Simulation summary

DFT (PBE) run on lutetium orthotantalate (space group P2/c) (remark: doubtful) finished: volume = 13 Å³/atom; vs experimental value: volume 11.92 Å³/atom (diffraction)
PET-MAD-S 1.6 (machine-learned potential) run on BiSbTe3 (space group Cm) (remark: doubtful: it includes the strain energy of another functional's geometry) finished: formation energy = -0.1 eV/atom
DFT-LDA run on NiIr (space group Imma) finished: net magnetic moment = 0.0 μB/atom
rev-vdW-DF2 run on Ge2Bi2Te5 (space group R3m), +2% biaxial strain in the (0001) plane finished: lattice constant a = 4.373 Å, lattice constant c = 53.06 Å, density = 6.808 g/cm³, mean distance to the nearest neighbour = 3.010 Å, shortest distance from Ge to its first shell of neighbours = 2.876 Å, longest distance from Ge to its first shell of neighbours = 2.883 Å; vs experimental value: unstrained Ge2Bi2Te5 (trigonal, P-3m1): density 7.244 g/cm³ (from X-ray cell)